Calculated properties

compound  symmetry  system  observed  functional  average volume per atom [A^3/atom]
TaWCN  R3m, no. 160  -  -  LDA  11
ordered Na₀.₅Li₀.₅NbO₃  R3, no. 146  -  -  PET-OMAD-S (machine-learned potential)  11
TiMoN₂  P-3m1, no. 164  -  -  SevenNet-l3i5 (machine-learned potential)  10
MgB₂ZrO₆  R-3, no. 148  -1.5% biaxial strain in the (0001) plane  -  PBEsol  10
W₂MoReSe₈  P3m1, no. 156  -  -  PBE+D3(BJ)  20
Ag3Cu3Sn2  Pm  +1% biaxial strain in the (100) plane  -  PBEsol  16
VPt₂Se₄Te₂  P-3m1, no. 164  +2% biaxial strain in the (0001) plane  -  PBE+D3(BJ)  22
ordered Sn₀.₂Si₀.₈  R3m, no. 160  +1.2% biaxial strain in the (0001) plane  -  GFN1-xTB (tight binding)  24
TiBiSc₂O₆  R3, no. 146  -  -  PET-OMat-S (machine-learned potential)  13
sodium bismuth titanate (NaBiTi₂O₆)  P4mm, no. 99  at 8 GPa  -  LDA  11
AlGa3N4  P-43m  -  -  PET-MAD-S 1.6 (machine-learned potential)  11
ScCdInO₄  R3m, no. 160  +1.6% biaxial strain in the (0001) plane  -  AM05  14
MoVS4  P-6m2  at 1 GPa  -  rev-vdW-DF2  17
PtNiGeSi  P21/m  -2.25% biaxial strain in the (100) plane  -  PET-OMAD-S (machine-learned potential)  14
cesium copper trichloride (CsCuCl₃)  C222₁, no. 20  +0.5% biaxial strain in the (001) plane  unstrained CsCuCl3 (P6122): volume 26.94 Å³/atom (diffraction)  BLYP+D3  29
RbMg₂AsSe  I-4m2, no. 119  -0.5% biaxial strain in the (001) plane  -  PET-OMAD-S+D3(BJ) (machine-learned potential)  30
W3MoSe8  Pmm2  +2.4% uniaxial strain along [010]  -  PBE+D3(BJ)  20
ordered SnGe₁.₅Si₀.₅N₄  C2, no. 5  +1.2% biaxial strain in the (001) plane  -  MACE-MPA-0+D3(BJ) (machine-learned potential)  13
ordered SnS₁.₂₅Se₀.₇₅  Cm, no. 8  -  -  PET-MAD-S 1.6 (machine-learned potential)  25
PbZnSe₂  P-6m2, no. 187  -  -  rev-vdW-DF2  31
InVO4  I41/a  -  InVO4 (Cmcm): volume 13.53 Å³/atom (diffraction)  PBEsol  11
ordered Tl₂Ge₀.₅Sn₀.₅F₆  P-3m1, no. 164  -  -  MACE-MPA-0 (machine-learned potential)  18
LaAlSi  I4₁md, no. 109  -1% biaxial strain in the (001) plane  -  PET-OMat-S (machine-learned potential)  23
Fe₃CoPd₄Ni₄  Pmm2, no. 25  -1.6% biaxial strain in the (001) plane  -  MACE-MPA-0 (machine-learned potential)  13